Simulation summary

[PBE+D3(BJ)] MoNbSe2Te2 [P-6m2]: density = 7.442 g/cm³, mean distance to the nearest neighbour = 2.667 Å, lattice constant a = 3.398 Å, lattice constant c = 13.44 Å, mean distance from the Nb site to its 6 nearest neighbours = 2.779 Å
[PBEsol] Zn2STe [P3m1]: density = 5.138 g/cm³, mean distance to the nearest neighbour = 2.402 Å, lattice constant a = 4.039 Å, lattice constant c = 6.645 Å, mean distance from the Zn site to its 4 nearest neighbours = 2.485 Å
[PBE] AlGa4As5 [R3m]: density = 4.762 g/cm³, mean distance to the nearest neighbour = 2.487 Å, lattice constant a = 4.065 Å, lattice constant c = 49.75 Å, mean distance from the As site to its 4 nearest neighbours = 2.489 Å
[PBE] Ta2CN [Imm2]: density = 14.32 g/cm³, mean distance to the nearest neighbour = 2.235 Å, lattice constant a = 3.004 Å, lattice constant b = 5.763 Å, lattice constant c = 5.195 Å, mean distance from the Ta site to its 6 nearest neighbours = 2.254 Å
[PBEsol] CdPd2Ti [P4/mmm]: density = 9.617 g/cm³, mean distance to the nearest neighbour = 2.705 Å, lattice constant a = 3.131 Å, lattice constant c = 6.572 Å, mean distance from the Cd site to its 10 nearest neighbours = 2.926 Å
[PBE] InMg2N [Cmcm]: density = 4.233 g/cm³, mean distance to the nearest neighbour = 2.340 Å, lattice constant a = 3.249 Å, lattice constant b = 20.37 Å, lattice constant c = 4.206 Å, mean distance from the Mg site to its first shell of neighbours = 2.150 Å
[PBEsol] Zr3Ta2CN4 [I4/mmm]: density = 10.23 g/cm³, mean distance to the nearest neighbour = 2.218 Å, lattice constant a = 3.173 Å, lattice constant c = 22.68 Å, mean distance from the Zr site to its 6 nearest neighbours = 2.264 Å
[PBE+D3(BJ)] WC-type MoN [P-6m2]: density = 9.195 g/cm³, mean distance to the nearest neighbour = 2.169 Å, lattice constant a = 2.845 Å, lattice constant c = 2.833 Å, shortest distance from Mo to another atom = 2.169 Å; vs lab value: a = 2.86, c = 2.8 Å (Bh (WC type)); MoN (hexagonal): density = 9.18 g/cm³ (theoretical (full) density)
[PBE] ZnMgTe2 [R3m]: density = 4.479 g/cm³, mean distance to the nearest neighbour = 2.714 Å, lattice constant a = 4.477 Å, lattice constant c = 22.10 Å, mean distance from the Mg site to its 4 nearest neighbours = 2.788 Å
[r2SCAN] Al2Ga3P5 [R3m]: density = 3.414 g/cm³, mean distance to the nearest neighbour = 2.362 Å, lattice constant a = 3.860 Å, lattice constant c = 47.26 Å, mean distance from the P site to its 4 nearest neighbours = 2.364 Å
[r2SCAN] Nb2TaPO10 [Pm]: density = 4.364 g/cm³, mean distance to the nearest neighbour = 1.768 Å, lattice constant a = 5.460 Å, lattice constant b = 3.419 Å, lattice constant c = 11.43 Å, β of the conventional cell = 96.00 °
[PBE] HfCdRb2S4 [P-6m2]: density = 3.804 g/cm³, mean distance to the nearest neighbour = 2.648 Å, lattice constant a = 4.508 Å, lattice constant c = 14.64 Å, mean distance from the S site to its first shell of neighbours = 2.553 Å
[PBE] GaBSb2 [C2/m]: density = 6.614 g/cm³, mean distance to the nearest neighbour = 2.632 Å, lattice constant a = 6.234 Å, lattice constant b = 3.601 Å, lattice constant c = 7.554 Å, β of the conventional cell = 106.4 °
[PBEsol] antiperovskite InSc3B: density = 4.335 g/cm³, mean distance to the nearest neighbour = 2.511 Å, lattice constant a = 4.638 Å, mean distance from the B site to its 6 nearest neighbours = 2.319 Å; vs lab value: a = 4.56 Å (diffraction)
[PBEsol] L12 PdCu3 [Pm-3m]: density = 10.08 g/cm³, mean distance to the nearest neighbour = 2.586 Å, lattice constant a = 3.657 Å, mean distance from the Pd site to its 12 nearest neighbours = 2.586 Å; vs lab value: a = 3.662 Å (α', ordered Cu3Au type)
[LDA] NiMnS2 [Imma]: density = 5.669 g/cm³, mean distance to the nearest neighbour = 2.331 Å, lattice constant a = 6.646 Å, lattice constant b = 9.405 Å, lattice constant c = 6.664 Å
[PBEsol] Cd3Nb [Pm-3m]: density = 9.412 g/cm³, mean distance to the nearest neighbour = 2.994 Å, lattice constant a = 4.234 Å, mean distance from the Cd site to its 12 nearest neighbours = 2.994 Å; vs lab value: a = 4.215 Å (ordered Cu3Au type)
[rev-vdW-DF2] CoIrSc2O6 [P4mm]: density = 6.279 g/cm³, mean distance to the nearest neighbour = 1.979 Å, lattice constant a = 3.739 Å, lattice constant c = 8.269 Å, mean distance from the Sc site to its 4 nearest neighbours = 2.185 Å
[PBE] NbTiHf2Si4 [Pmmm]: density = 7.686 g/cm³, mean distance to the nearest neighbour = 2.664 Å, lattice constant a = 3.735 Å, lattice constant b = 4.626 Å, lattice constant c = 7.629 Å, mean distance from the Nb site to its 10 nearest neighbours = 2.864 Å
[PBE] SnNbSi4Ge6 [C222]: density = 4.412 g/cm³, mean distance to the nearest neighbour = 2.463 Å, lattice constant a = 5.574 Å, lattice constant b = 18.39 Å, lattice constant c = 5.578 Å, mean distance from the Nb site to its 4 nearest neighbours = 2.554 Å
[PBE] Cu2MgN2 [P-3m1]: density = 5.591 g/cm³, mean distance to the nearest neighbour = 2.032 Å, lattice constant a = 3.147 Å, lattice constant c = 6.215 Å, mean distance from the Cu site to its 3 nearest neighbours = 1.972 Å
[PBE] FeSi [P6/mmm]: density = 5.356 g/cm³, mean distance to the nearest neighbour = 2.387 Å, lattice constant a = 4.834 Å, lattice constant c = 3.857 Å, mean distance from the Si site to its 6 nearest neighbours = 2.393 Å; vs lab value: FeSi (cubic, P213): density = 6.1 g/cm³ (298 K)
[r2SCAN] Th2InH4 [I4/mcm]: density = 9.746 g/cm³, mean distance to the nearest neighbour = 2.238 Å, lattice constant a = 7.774 Å, lattice constant c = 6.574 Å, mean distance from the In site to its 18 nearest neighbours = 3.242 Å
[PBEsol] NbHfSi4 [Amm2]: density = 6.955 g/cm³, mean distance to the nearest neighbour = 2.534 Å, lattice constant a = 3.617 Å, lattice constant b = 3.597 Å, lattice constant c = 14.08 Å, mean distance from the Nb site to its 10 nearest neighbours = 2.704 Å
[PBEsol] ScBP2 [Amm2]: density = 3.159 g/cm³, mean distance to the nearest neighbour = 2.039 Å, lattice constant a = 16.96 Å, lattice constant b = 5.425 Å, lattice constant c = 5.381 Å, mean distance from the P site to its first shell of neighbours = 1.905 Å
[PBE+D3(BJ)] BiSbTe3 [C2/m]: density = 7.465 g/cm³, mean distance to the nearest neighbour = 2.934 Å, lattice constant a = 15.32 Å, lattice constant b = 4.273 Å, lattice constant c = 9.725 Å, β of the conventional cell = 94.24 °
[PBEsol] NbLaLi4N4 [P2/m]: density = 4.726 g/cm³, mean distance to the nearest neighbour = 2.036 Å, lattice constant a = 5.434 Å, lattice constant b = 3.303 Å, lattice constant c = 6.185 Å, β of the conventional cell = 92.55 °
[PBEsol] Pb2Lu2O7 [C2/m]: density = 7.995 g/cm³, mean distance to the nearest neighbour = 2.082 Å, lattice constant a = 6.939 Å, lattice constant b = 9.613 Å, lattice constant c = 5.586 Å, β of the conventional cell = 102.4 °
[PBEsol] L12 FeNi3 [Pm-3m], -1% biaxial strain in the (001) plane: density = 9.168 g/cm³, mean distance to the nearest neighbour = 2.441 Å, shortest distance from Ni to its first shell of neighbours = 2.441 Å, longest distance from Ni to its first shell of neighbours = 2.467 Å, strain normal to the (001) plane = 1.119 %
[PBEsol] LuCs3F3Br3 [R3m], pressurized to 1 GPa: density = 4.852 g/cm³, mean distance to the nearest neighbour = 2.585 Å
[PBE] VTi2HfSe8 [P2]: density = 5.377 g/cm³, mean distance to the nearest neighbour = 2.451 Å, lattice constant a = 6.571 Å, lattice constant b = 7.375 Å, lattice constant c = 6.625 Å, β of the conventional cell = 113.0 °
[r2SCAN] NbInSr2O6 [Fm-3m]: density = 5.806 g/cm³, mean distance to the nearest neighbour = 2.171 Å, lattice constant a = 8.183 Å, mean distance from the Nb site to its 6 nearest neighbours = 1.972 Å